Calculated properties

trigonal In2GaPAs2 (space group #156), (11-20) face, 4.2 Å thick film by r2SCAN meta-GGA -> valence band maximum below the vacuum level 5.5 eV
B2NP (space group P3m1), (11-20) surface, 7.2 Å film by DFT (PBE) -> valence band maximum below the vacuum level 4.9 eV
hexagonal CaHCl (space group #194), (11-20) face, 5.8 Å thick film by HSE06@PBE -> valence band maximum below the vacuum level 5.3 eV
tetragonal GaAlP2 (gallium aluminum phosphide) (space group #115), (100) face, 5.8 Å thick film by HSE06@PBE -> valence band maximum below the vacuum level 6.0 eV
rhombohedral Pb4CdSTe4 (space group #160), (11-20) face, 6.6 Å thick film by DFT-LDA -> valence band maximum below the vacuum level 4.8 eV
alpha-quartz SiO2, (0001) face, 10.9 Å thick film by PBE+D4 -> valence band maximum below the vacuum level 8.4 eV [measured: SiO2 (amorphous): ionisation energy 9.4 eV]
cuprite Cu2O, (111) face, 12.2 Å thick film by PBE+D3 -> valence band maximum below the vacuum level 4.7 eV [measured: ionisation energy 5.54 eV (cuprite, simple cubic, (111) face, 300 K, photoemission with 6 eV laser light)]
CuPt-type InGaP2, (11-20) face, 6.0 Å thick film by DFT-LDA -> valence band maximum below the vacuum level 5.5 eV
cinnabar (HgS), (10-10) face, 4.8 Å thick film by DFT-LDA (remark: doubtful: a label or description may not fit the structure that was computed) -> valence band maximum below the vacuum level 6.2 eV [measured: HgS (phase not stated): ionisation energy 5.9 eV (photoelectric threshold)]
Cd3HgTe4 (space group Cm), (010) surface, 11.5 Å film by DFT (PBEsol) -> valence band maximum below the vacuum level 5.2 eV
beta-CuCl, (11-20) face, 3.8 Å thick film by PBE+D3(BJ) -> valence band maximum below the vacuum level 4.8 eV
Ge3Si (space group P3m1), (11-20) surface, 11.9 Å film, hydrogen-capped by LAK -> valence band maximum below the vacuum level 4.6 eV